DFT results

Crystal & Space group & Case & Method & Remark & Volume [Å^3/atom] & experiment \\
\hline
LiHTe & Ama2 & - & GGA-PBEsol & - & 22.2 & - \\
A15 Mo3Sn & Pm-3n & -1% biaxial strain in the (001) plane & r²SCAN & - & 16.3 & - \\
BeZnGe$_2$N$_4$ & #82 & under 3 GPa & GGA-PBEsol & - & 10.1 & - \\
Ta$_4$CN & #164 & - & SevenNet-l3i5 (machine-learned potential) & - & 13.8 & - \\
NiAs-type NiTe & P63/mmc & - & DFT-LDA & - & 17.1 & volume 18.15 Å³/atom (diffraction) \\
NaAlPH & #186 & - & AM05 & - & 17.5 & - \\
LaTiAu$_2$Ga & #119 & - & HSE & - & 21.3 & - \\
SnSTe & P3m1 & - & DFT-LDA & - & 25.0 & - \\
ScCu$_4$Cd & #216 & - & r²SCAN & - & 14.2 & - \\
Sr2MnO3 & Immm & -0.5% uniaxial strain along [010] & rigid-ion Morse (force field) & doubtful: it relaxed to a cell whose proportions differ from the given one's by over 8% & 15.6 & - \\
MoPtNi2 & I-4m2 & - & r²SCAN & - & 12.8 & - \\
ordered CuZn$_{0.5}$Cd$_{0.5}$VO$_4$ & #12 & biaxially strained by +4.5% in the (001) plane & GGA-PBEsol & - & 12.0 & - \\
Pt$_3$Zn & #123 & - & HSE & - & 14.7 & Pt3Zn (Pm-3m): volume 14.75 Å³/atom (diffraction) \\
Rh$_2$Ni$_2$Mg$_3$In & #69 & biaxially strained by -1.5% in the (100) plane & r²SCAN & - & 14.4 & - \\
ordered Rb$_{0.5}$K$_{0.5}$NbO$_3$ & #107 & - & r²SCAN & - & 13.4 & - \\
MgZnY & P-62m & - & GGA-PBEsol & - & 23.0 & - \\
ordered In$_{0.25}$Ga$_{0.25}$Al$_{0.5}$N & #25 & - & GGA-PBEsol & - & 11.8 & - \\
Hg$_4$Zn$_2$S$_3$Se$_3$ & #156 & biaxially strained by -2.25% in the (0001) plane & BEEF-vdW & - & 26.4 & - \\
anatase TiO2 & I41/amd & - & DFT-LDA & - & 11.1 & volume 11.36 Å³/atom (diffraction) \\
BaS$_3$ (barium trisulfide) & #113 & biaxially strained by +1.5% in the (001) plane & vdW-DF-C09 & - & 24.4 & unstrained BaS3 (P21212): volume 24.16 Å³/atom (diffraction) \\
NaSe (sodium diselenide) & #194 & - & HSE & - & 25.7 & - \\
Ga$_2$Al$_2$N$_3$P & #156 & biaxially strained by -0.8% in the (0001) plane & vdW-DF2 & - & 13.6 & - \\
VMo$_3$ & #225 & - & GGA-PBEsol & - & 14.7 & - \\
Ca$_3$Sn$_2$PbTe$_6$ & #12 & - & SCAN & - & 32.7 & - \\